compound & space group & case & experimental value & functional & result \\
\hline
GeBi2Sb2Te7 & P-3m1 & -1.5% uniaxial strain along [11-20] & - & DFT-LDA & atomic volume 30.9 Å^3/atom \\
Rh2NpGe2 & I4/mmm & - & - & r2SCAN meta-GGA & E_form -0.80 eV/atom \\
NiFe7 & Pmmm & -2.25% biaxial strain in the (001) plane, other dimensions held & - & optPBE-vdW & N(E) within ~0.2 eV of EF 1.161 states/eV per atom; degree of spin polarisation around EF -13.56 %; maximum local spin moment 2.552 μB \\
AlCu6Co & P4/mmm & - & - & PBEsol+DMFT & long-time d-shell moment in the paramagnet (maximum over sites) 0.848 μB; maximum short-time (τ = 0) d-shell moment 1.560 μB; effective mass enhancement 2.069 \\
Ni8Pt3Fe & P2/m & -3% biaxial strain in the (100) plane & - & EAM (force field) & atomic volume 11.2 Å^3/atom \\
Pb2NiBa & Cmcm & -0.5% uniaxial strain along [100] & - & DFT (PBEsol) & atomic volume 27.3 Å^3/atom \\
ZrWN2 & P-6 & -3% biaxial strain in the (0001) plane & - & r2SCAN meta-GGA & strain component in the direction normal to (0001) 1.803 % \\
SiF4 (silicon(IV) fluoride) & I-43m & at 2 GPa & - & DFT-LDA & atomic volume 12.2 Å^3/atom \\
V2PtS6 & C2/m & at 1.5 GPa & - & r2SCAN+D3(BJ) & atomic volume 16.8 Å^3/atom \\
VHfSb & I4/mmm & -0.5% biaxial strain in the (110) plane & - & HSE06 hybrid DFT & N(E) within ~0.2 eV of EF 0.366 states/eV per atom; energy relative to the unstrained structure 1.105 meV/atom; avg. in-plane stress (+ = tension) -1.879 GPa \\
Cu2Ni3Co5 & Amm2 & - & - & SevenNet-l3i5 (machine-learned potential) & lowest zone-center optical phonon frequency (negative if imaginary) 68.27 cm^-1 \\
RhSi4O10 & P4/ncc & - & - & DD-r2SCANH & calculated band gap 4.41 eV \\
AgSr2LiP2 & P-6m2 & on the lattice of LiBa2AgP2 & - & LC-ωPBE & calculated minimum direct energy gap 5.310 eV \\
CuCoY2O6 & R-3 & - & - & r2SCAN meta-GGA & net magnetic moment μ 0.07 μB/atom \\
CH6N3O4Re & P-1 & at 4 GPa & CH6N3O4Re (P-1): a = 4.966, b = 7.719, c = 8.442 Å (single crystal, 100 K, single-crystal diffraction, on the paper's own axes) & r2SCAN+D3(BJ) & lattice parameter along the a axis 4.571 Å; lattice parameter b 7.368 Å; c-axis length 8.254 Å; crystal density 3.949 g/cm^3; mean nearest-neighbour distance 1.273 Å; d_min(O–first shell) 1.734 Å \\
Ag2FeCuAs2O8 & P-4 & - & - & PBEsol+SOC & net magnetic moment μ 0.31 μB/atom \\